Computed values

CdCu2HfSe4 (space group I-42m); r2SCAN; V/N: 24.3 Å3/atom
Ga5Pt3Sn (space group P3m1); r2SCAN; magnetic moment per atom: 0.00 Bohr magnetons per atom
Cl3IW (space group Immm); HSEsol; magnetic moment per atom: 0.00 Bohr magnetons per atom
BaCu3Pd2 (space group P6/mmm); r2SCAN; magnetic moment per atom: 0.00 Bohr magnetons per atom
As6Fe8Ge2Sr3 (space group Cmm2); r2SCAN; magnetic moment per atom: 0.00 Bohr magnetons per atom
As2CaRh2 (space group I4/mmm); r2SCAN; V/N: 18.1 Å3/atom
EuH4Pt5 (space group Cmmm); r2SCAN; incompressibility: 154 GPa
CoPRe (space group Pnma); r2SCAN+rVV10; mass per unit volume: 13.13 g/cm³; energy relative to the most stable decomposition products: 74 meV atom⁻¹; energy of cohesion: 5.83 eV/atom; DOS at the Fermi level: 0.36 per eV per atom
FeK2Lu3Na2O8 (space group C2/m); r2SCAN+U; mass per unit volume: 6.36 g/cm³; energy relative to the most stable decomposition products: 59 meV atom⁻¹
Ca2PI (space group R-3m); PBE; V/N: 30.0 Å3/atom [experiment: volume = 29.75 Å³/atom (diffraction)]
Au2Ce2GeZn (space group Pmc21); the free ion's multiplets; effective magnetic moment of the free f ion at 300 K: 2.6 Bohr magnetons
As2Fe3O12Sb (space group P1); r2SCAN+U; maximum local moment m_max: 3.92 Bohr magnetons; magnetic polarization J: 0.00 T; magnetic energy difference ΔE = E_other − E_FM (lowest-energy other order): -36 meV per magnetic atom
GeMg2O4 (space group Fd-3m); G₀W₀@r2SCAN; theoretical E_g,dir − E_g (G0W0, no excitonic effects): 0.00 eV
Cu4Ge4Sc3 (space group Immm); r2SCAN; formation energy: -0.61 eV/atom
K2N4NbV (space group Pmma); r2SCAN+rVV10; theoretical band gap: 0.15 eV
In2LuRh3 (space group P-3m1); r2SCAN; formation energy: -0.76 eV/atom